First-principles data

* Ca$_2$SnSiO$_4$Br$_2$ [P$\bar{1}$]: HSE06 calculated E$_g$^dir 4.82 eV, calculated band gap with SOC 4.74 eV
* SbSiTe3 [P-31c, #163]: HSE06+D3 calculated E$_g$^dir 0.71 eV, density ρ 5.93 g/cm^3, signed distance to the hull of all other phases (positive above) -23 meV atom⁻¹; vs experiment: SbSiTe3 (R-3): band gap 0.6 eV (powder, optical absorption edge)
* Cs$_2$Te [P$\bar{3}$m1]: HSE06+D3 calculated E$_g$^dir 2.54 eV, calculated band gap with SOC 2.34 eV, density ρ 4.52 g/cm^3, signed distance to the hull of all other phases (positive above) 120 meV atom⁻¹; vs experiment: Cs2Te (Pnma): band gap 3.3 eV, density 4.3 g/cm³ (pycnometric)
* VW6O12 [R-3]: r2SCANh calculated E$_g$^dir 0.92 eV, calculated band gap with SOC 0.91 eV, density ρ 9.97 g/cm^3